DFT results

Q: What does PET-OMat-S (machine-learned potential) give for Ni$_2$PtRh$_2$Cu$_3$ (Cm)?
A: The volume per atom is 12.8 Å³ per atom.

Task: estimate the PBEsol result for Ga$_3$InP$_2$Sb$_2$ (Cmm2) (-1.5% uniaxial deformation along [100]).
Answer: volume per atom 25.2 Å³ per atom

Q: What does PET-OMat-S (machine-learned potential) give for NiCo$_2$Ir$_{12}$ (I4/m)?
A: The volume per atom is 13.8 Å³ per atom.

Q: What does HSE06 give for Zn$_3$HgS$_2$Se$_2$ (R3m) ((0001) biaxial strain, ε = +2%)?
A: The volume per atom is 23.5 Å³ per atom.

Task: estimate the PET-MAD-S 1.6 (machine-learned potential) result for ZrAgZn (P-62m).
Answer: volume per atom 18.2 Å³ per atom

Task: estimate the HSE06 result for Ga$_2$ZnLu$_9$ (Cmmm).
Answer: volume per atom 26.2 Å³ per atom

Q: What does PBEsol give for cubic antiperovskite SnSr$_3$O ((001) biaxial strain, ε = -2%)?
A: The volume per atom is 25.8 Å³ per atom.

Task: estimate the PBEsol result for Ba$_2$C$_2$I (C2/c).
Answer: volume per atom 29.2 Å³ per atom

Task: estimate the PBEsol result for HgCaPH (R$\bar{3}$m).
Answer: volume per atom 18.2 Å³ per atom

Task: estimate the LDA result for LuHBrI (P-3m1).
Answer: volume per atom 21.6 Å³ per atom

Q: What does SevenNet-l3i5 (machine-learned potential) give for YGe$_3$ (Cmcm) (under 4 GPa)?
A: The volume per atom is 20.0 Å³ per atom.

Q: What does PET-OMat-S (machine-learned potential) give for AlPd$_2$Sr$_2$ (Fdd2) ((001) biaxial strain, ε = +1%)?
A: The volume per atom is 25.4 Å³ per atom.
Experiment gives unstrained AlPd2Sr2 (Fdd2) a volume of 24.52 Å³/atom (293 K, diffraction).